Calculated properties

| Crystal | Symmetry | Case | Functional | Result | observed |
|---|---|---|---|---|---|
| In2Ti4ON | P-3m1 | - | r2SCAN | formation enthalpy -1.3 eV per atom | - |
| Hf2Ge2Te5Se | Cm | - | r²SCAN+rVV10 | V/N 30 Å^3/atom | - |
| Ca2Nb2O7 | P21 | - | r2SCAN | formation enthalpy -3.2 eV per atom | formation enthalpy = -3346 kJ/mol, or -3.153 eV/atom (298.15 K) |
| tetragonal PbTiO3 | P4mm | - | HSE06 | computed band gap 2.9 eV | - |
| AlCsS2 | C2/c | - | r²SCAN+rVV10 | computed band gap 4.1 eV | - |
| TiCa2GeO6 | P2_1/c | - | r2SCAN | total magnetic moment per atom 0.0 μ_B/atom | - |
| HfTi | P-6m2 | - | r2SCAN | total magnetic moment per atom 0.0 μ_B/atom | - |
| BaPbCl2F2 | P4mm | - | r²SCAN+rVV10 | V/N 21 Å^3/atom | - |
| Sr6MgH12Br2 | P-3 | - | r²SCAN, of the electrons alone, at long wavelengths | refraction index 1.968; n_max − n_min 0.023 | - |
| MoWB2 | I4_1md | - | r2SCAN | V/N 10 Å^3/atom | - |
| BeGeP2 | P-4m2 | - | r2SCAN | V/N 17 Å^3/atom | - |
| SnGa2I2 | I-4m2 | - | r²SCAN+rVV10 | total magnetic moment per atom 0.0 μ_B/atom | - |
| β-BeO2H2 | - | gap: G0W0, wavelength: 157, thickness: 500 | an independent-particle absorption spectrum (r²SCAN+rVV10, shifted to G0W0's gap) | computed energy of the absorption threshold above the fundamental gap 0.38 eV; refractive index at 157 nm 1.59; birefringence at a wavelength of 157 nm 0.032 | refractive index = 1.544 (behoite (β), mean or single listed index) |
| Sc2OSI2 | P2_1/m | - | vdW-DF-cx | V/N 25 Å^3/atom | - |
| half-Heusler MgLiAs | - | - | r²SCAN+rVV10 with independent particles and r²SCAN+rVV10's gap | independent-particle electronic dielectric constant 7.17; difference in optical absorption threshold between polarizations 0.00 eV | - |
| CaCl2 | P4_2/nmc | - | HSE06 | computed direct band gap 6.32 eV | CaCl2 (Pnnm): band gap = 10.5 eV (single crystal, XPS and quantum yield) |